Compound, Symmetry, Case, experimental value, Method, Remark, Result
Sn8GeSi7, P-4, -, -, evGW0@r2SCAN, -, calculated widest gap in the density of states around E_F 0.433 eV; calculated occupied-unoccupied gap 0.433 eV
Al2BP2As, P3m1, -, -, DFT (PBEsol), -, "elastic tensor component C13 50.30 GPa; elastic tensor component C33 217.6 GPa; elastic tensor component C44 45.69 GPa; Poisson's ratio from the Hill-averaged bulk and shear moduli 0.257; empirically estimated Vickers hardness 8.248 GPa; speed of sound (longitudinal, polycrystalline) 7.382 km s⁻¹"
KTaO3, Pm-3m, "Co incorporated on the Ta sublattice (Co_Ta), 1/8 substitution", -, r2SCAN meta-GGA, -, energy of substitution 10.57 eV
K2IrO4, C2/m, "(001) surface, 5.8 Å thick film", -, DFT-LDA, doubtful: the smearing may have much effect on the result, net magnetic moment μ 0.13 μ_B/atom
Li2PbGeSe4, I-42m, "(100) surface, 10.3 Å thick film", -, revTPSS, doubtful: it includes the strain energy of another functional's geometry, surface energy 0.31 J/m^2
Hf2Pt2S3Se5, -, "neutral Se vacancy (site 3 of 3) in a sheet, 36-atom cell", -, WC, doubtful, electron affinity 5.36 eV
HfTaSi, P4/nmm, "(100) surface, 9.5 Å thick film", -, r2SCAN+SOC, -, surface energy 2.62 J/m^2
In3Al5PAs7, Pm, "neutral In monovacancy (V_In) (site 2 of 3), cell size N_atoms = 32", -, HSE06 hybrid DFT, -, calculated widest gap in the density of states around E_F 0.997 eV; calculated occupied-unoccupied gap 0.000 eV
Mn2CoAl, F-43m, -, -, HSEsol, "doubtful: the moment doesn't fit the electron count, so bands are partly filled on this k-mesh", calculated occupied-unoccupied gap 0.000 eV; maximum site-projected spin moment 3.730 μB
Ir2ZnGa, Fm-3m, "Cd incorporated on the Ga sublattice (Cd_Ga), 1/8 substitution", -, HSE12s, -, density of states N(E) averaged over approximately E_F ± 0.4 eV 0.223 states/eV per atom
Zn2HfO4, Imma, "Cd incorporated on the Zn sublattice (Cd_Zn) (4-fold site), 1/8 substitution", -, BEEF-vdW, doubtful: it includes the strain energy of another functional's geometry, energy of substitution 0.70 eV
Pd3Bi2MnO8, P-1, "Sn incorporated on the Bi sublattice (Sn_Bi), 1/4 substitution", -, DFT (PBEsol), -, energy of substitution -0.02 eV
Rb2HgGeSe4, -, "(001) film, about 14 Å thick (on the ordered crystal's own axes), with Te for the outermost Se", -, r2SCAN meta-GGA, "doubtful: the cells may differ in a second way, such as a distortion that only some of them made, so their differences needn't come from the stated change", IP 4.69 eV
SeO2, P41212, -, "SeO2 (P42/mbc): volume = 14.58 Å³/atom (139 K, diffraction)", r2SCAN meta-GGA, -, atomic volume 14.4 A^3/atom
MgRuNiAl, F-43m, "(110) surface, 4.2 Å film", -, DFT (PBEsol), -, work function 3.96 eV
Fe2NiGa, I4/mmm, "(100) surface, 6.9 Å thick film", -, r2SCAN meta-GGA, -, net magnetic moment μ 1.47 μ_B/atom
NbMo3Fe8, P3m1, "Mn incorporated on the Fe sublattice (Mn_Fe) (site 4 of 4), 1/24 substitution", -, MACE-MPA-0 (machine-learned potential), -, energy of substitution -0.09 eV
Ga8AsSb7, Amm2, "neutral interstitial As (As_i), 32-atom supercell, referenced to the pure elements", -, MACE-MPA-0 (machine-learned potential), -, ΔE_f 1.92 eV
TiVC, I-42d, "(110) surface, 7.3 Å thick film", -, v2-sregTM, -, spin polarization near E_F 24.10 %; maximum site-projected spin moment 1.470 μB
In3GaTe4, Cmmm, "neutral In monovacancy (V_In) (site 1 of 2), 32-atom supercell, referenced to the pure elements", -, HSE06 hybrid DFT, doubtful: it includes the strain energy of another functional's geometry, ΔE_f 0.25 eV
InBiS2, P21/m, "(100) surface, 12.5 Å thick film", -, SG4, -, density of states N(E) averaged over approximately E_F ± 0.2 eV 0.134 states/eV per atom
Ca2VO4, Pbam, "(010) surface, 4.6 Å thick film", -, PBEsol+DMFT, -, maximum PM-phase persistent d-shell moment 1.028 μB; largest unscreened (instantaneous) d-shell local moment 1.562 μB
Pt2Al3, P-3m1, "Ir incorporated on the Al sublattice (Ir_Al) (11-fold site), 1/27 substitution", -, r2SCAN meta-GGA, -, energy of substitution 2.86 eV
SrCa2Zn2Si2, R-3m, -, -, r2SCAN-L, -, density of states N(E) averaged over approximately E_F ± 0.4 eV 0.414 states/eV per atom